Simulation summary

At the r2SCAN level, CaIrO3 [Pnma] shows a logarithmic volume derivative of the magnetic moment of 0.25 and an incompressibility K of 191 GPa. In experiments on it, the bulk modulus is 198 GPa (single crystal, single-crystal compression to 8 GPa). At the r2SCAN level, CoFe<sub>3</sub> [I4/mmm] shows a logarithmic volume derivative of the magnetic moment of 0.41 and an incompressibility K of 200 GPa. According to r2SCAN+U, Cr<sub>2</sub>O<sub>12</sub>P<sub>3</sub> [R-3] has a logarithmic volume derivative of the magnetic moment of 0.84 and an incompressibility K of 58.0 GPa. At the r2SCAN level, CoFe<sub>3</sub>Hf<sub>2</sub> [R-3m] shows a logarithmic volume derivative of the magnetic moment of 1.09 and an incompressibility K of 161 GPa. According to r2SCAN, VCrGaN [P-3m1] has a logarithmic volume derivative of the magnetic moment of 1.97 and an incompressibility K of 148 GPa. According to r2SCAN, Fe<sub>2</sub>GaInRh<sub>2</sub>Ti<sub>2</sub> [P-4m2] has a logarithmic volume derivative of the magnetic moment of 1.15 and an incompressibility K of 160 GPa. According to r2SCAN+U, Ag<sub>2</sub>F<sub>5</sub>Ni [Pbam] has a logarithmic volume derivative of the magnetic moment of 0.02 and an incompressibility K of 70.0 GPa. At the r2SCAN level, Zr3CoAl3Si2 [P-62m] shows a logarithmic volume derivative of the magnetic moment of 1.40 and an incompressibility K of 136 GPa.